Computed values

Q: What does r2SCAN meta-GGA give for SrSiAsP in I212121?
A: The volume is 24 Å³/atom.

Task: estimate the HISS result for Ti2Sn in P6_3/mmc.
Answer: volume 18 Å³/atom
Measurements on Ti2Sn (P63/mmc) find a volume of 17.81 Å³/atom (diffraction).

Task: estimate the DFT (PBEsol) result for ordered Al0.125In0.75Ga0.125N in P3m1.
Answer: volume 14 Å³/atom

Task: estimate the PET-OMAD-S (machine-learned potential) result for B2NP in P3m1.
Answer: volume 9 Å³/atom

Task: estimate the r2SCAN-L result for SrHg2 in Cmmm (remark: doubtful: the cell's symmetry or starting geometry may have kept it from a lower structure).
Answer: volume 29 Å³/atom
When SrHg2 (P6/mmm) is measured, the volume is 27.13 Å³/atom (diffraction).

Task: estimate the BLYP result for LaCo2Ga5 in Immm.
Answer: volume 19 Å³/atom

Q: What does PBEsol+D3 give for vacancy-ordered double perovskite Rb2SnBr6 in Fm-3m?
A: The volume is 32 Å³/atom.

Task: estimate the HSE06+D3 result for YHTe2 in P21/m.
Answer: volume 30 Å³/atom

Task: estimate the DFT (PBEsol) result for ordered Ge0.5Si0.5C in R3m (at a pressure of 15 GPa).
Answer: volume 11 Å³/atom

Task: estimate the vdW-DF2 result for La3H2FCl6 in Cm.
Answer: volume 25 Å³/atom

Q: What does DFT-LDA give for InAl3N4 in Pm?
A: The volume is 11 Å³/atom.

Q: What does HSE06 hybrid DFT give for Na3Ag2AuC6 in C2/m?
A: The volume is 19 Å³/atom.

Q: What does MACE-MPA-0 (machine-learned potential) give for ordered In0.8Al0.2As in R3m?
A: The volume is 28 Å³/atom.

Q: What does HSE06 hybrid DFT give for KCuInGaTe4 in I-4 (remark: doubtful: it relaxed to a cell whose proportions differ from the given one's by over 8%)?
A: The volume is 35 Å³/atom.

Task: estimate the r2SCAN meta-GGA result for La4NiPt3Si4 in C2 (at a pressure of 1.5 GPa).
Answer: volume 21 Å³/atom

Q: What does DFT (PBEsol) give for RhIn2 in I4/mcm?
A: The volume is 20 Å³/atom.

Q: What does r2SCAN meta-GGA give for ordered Ga0.5Al0.5N in P4/mmm (+1% equibiaxial strain in (100))?
A: The volume is 9 Å³/atom.

Q: What does MACE-MPA-0 (machine-learned potential) give for Zn3Al2Te6 in R3?
A: The volume is 32 Å³/atom.

Task: estimate the DFT (PBEsol) result for rutile SnO2 in P4_2/mnm (+2.4% equibiaxial strain in (110)).
Answer: volume 13 Å³/atom
In the lab, unstrained SnO2 (P42/mnm) shows a volume of 11.92 Å³/atom (diffraction).

Q: What does PET-OMat-S (machine-learned potential) give for ordered Pb2CdS1.5Se1.5 in C2/m (uniaxial strain ε = +1.5% along [010])?
A: The volume is 27 Å³/atom.

Task: estimate the r2SCAN meta-GGA result for AgCuInGaTe4 in I-4.
Answer: volume 31 Å³/atom

Task: estimate the HSE06 hybrid DFT result for VSi2 in Fddd (-0.5% equibiaxial strain in (100)).
Answer: volume 12 Å³/atom
In experiments on unstrained VSi2 (P6422), the volume is 12.82 Å³/atom (diffraction).

Task: estimate the PBEsol+D3(BJ) result for tetragonal SrC2 in I4/mmm.
Answer: volume 18 Å³/atom
When it is measured, the volume is 19.09 Å³/atom (diffraction).

Q: What does HSE06 hybrid DFT give for MoCo6Ga in P4/mmm?
A: The volume is 11 Å³/atom.